DFT results

lithium niobium selenide (Li$_{2}$NbSe$_{2}$) in Fmm2 by AM05 (remark: doubtful: it includes the strain energy of another functional's geometry) -> heat of formation -0.6 eV atom⁻¹
potassium cobalt antimonide (K$_{4}$CoSb$_{2}$) in C222$_{1}$ by PBE -> heat of formation -0.2 eV atom⁻¹
Cd$_{2}$Sn$_{2}$STe$_{3}$ in Pmmm by PBEsol -> heat of formation -0.3 eV atom⁻¹
CsCl-type ScAg by optB88-vdW -> heat of formation -0.3 eV atom⁻¹ [measured: formation enthalpy = -52.5 kJ/mol]
Hg$_{5}$S$_{2}$SeTe$_{2}$ in I4mm by optB88-vdW -> heat of formation 0.0 eV atom⁻¹
hafnium tantalum carbide (HfTa$_{3}$C$_{4}$) in Pm$\bar{3}$m by PBE -> heat of formation -0.8 eV atom⁻¹
pyrite-type platinum dibismuthide by PBEsol (remark: doubtful: it includes the strain energy of another functional's geometry) -> heat of formation -0.3 eV atom⁻¹
Cs$_{2}$MnSe$_{2}$O$_{6}$ in R$\bar{3}$m by PBE+U -> heat of formation -1.7 eV atom⁻¹
Ba8Bi4OH2 in I4/mmm by BLYP (remark: doubtful: it includes the strain energy of another functional's geometry) -> heat of formation -1.1 eV atom⁻¹
Mn-Zn compound MnZn$_{3}$ in P6$_{3}$/mmc by PBE -> heat of formation 0.0 eV atom⁻¹
WMo$_{3}$S$_{4}$Te$_{4}$ in P3m1 by rVV10 -> heat of formation -0.5 eV atom⁻¹
CrVSb2 in P-3m1 by PET-OMat-S (machine-learned potential) -> heat of formation 0.1 eV atom⁻¹
KFeSi$_{3}$O$_{8}$ in P$\bar{1}$ by PBE+U -> heat of formation -2.9 eV atom⁻¹
Zr4C3N in R-3m by PBE (remark: doubtful: it includes the strain energy of another functional's geometry) -> heat of formation -1.2 eV atom⁻¹
Nb-W-Co compound NbWCo$_{4}$ in F$\bar{4}$3m by PBEsol -> heat of formation -0.1 eV atom⁻¹
ruthenium platinum nickel germanide (RuPtNi$_{2}$Ge$_{4}$) in Pm by PBEsol (remark: doubtful: it includes the strain energy of another functional's geometry) -> heat of formation -0.3 eV atom⁻¹
WMoSe$_{2}$Te$_{2}$ in P3m1 by rev-vdW-DF2 -> heat of formation -0.4 eV atom⁻¹
lithium barium tantalum oxide (Li$_{2}$BaTa$_{2}$O$_{7}$) in I4/mmm by PBEsol -> heat of formation -2.9 eV atom⁻¹
Re$_{2}$Mo$_{2}$SeTe$_{7}$ in Pm by optB88-vdW (remark: doubtful: it includes the strain energy of another functional's geometry) -> heat of formation 0.0 eV atom⁻¹
yttrium nitride (YN) in P$\bar{6}$m2 by PET-OMAD-S (machine-learned potential) -> heat of formation -1.4 eV atom⁻¹ [measured: YN (Fm-3m): formation enthalpy = -301 kJ/mol (298 K)]
BeCd2 in Amm2 by TPSS (remark: doubtful: it includes the strain energy of another functional's geometry) -> heat of formation 0.3 eV atom⁻¹
titanium molybdenum silicide (TiMoSi$_{4}$) in Amm2 by MS2 (remark: doubtful: it includes the strain energy of another functional's geometry) -> heat of formation -0.2 eV atom⁻¹
Nb2WMoO8 in Pmmm by r2SCAN (remark: doubtful: it includes the strain energy of another functional's geometry) -> heat of formation -2.3 eV atom⁻¹
indium gold antimonide (In$_{2}$AuSb$_{3}$) in Cc by PBEsol -> heat of formation 0.1 eV atom⁻¹
SnSi$_{4}$Ge$_{5}$ in R3m by PBEsol -> heat of formation 0.1 eV atom⁻¹
EuCaTi2O6 in P4/mmm by PBEsol -> heat of formation -3.3 eV atom⁻¹
VW$_{3}$Se$_{4}$Te$_{4}$ in P3m1 by r2SCAN+rVV10 -> heat of formation -0.4 eV atom⁻¹
HfZrCr4N6 in P3m1 by RPBE (remark: doubtful: it includes the strain energy of another functional's geometry) -> heat of formation -0.9 eV atom⁻¹
Ge$_{4}$SSe$_{7}$ in C2 by PBE -> heat of formation -0.3 eV atom⁻¹
Pb3Ga8 in Immm by PBEsol -> heat of formation 0.0 eV atom⁻¹
Al$_{3}$PAs$_{2}$ in P3m1 by PBE+D3(BJ) -> heat of formation -0.5 eV atom⁻¹
BST50 (BaSrTi$_{2}$O$_{6}$) in P4/mmm by r2SCAN -> heat of formation -3.4 eV atom⁻¹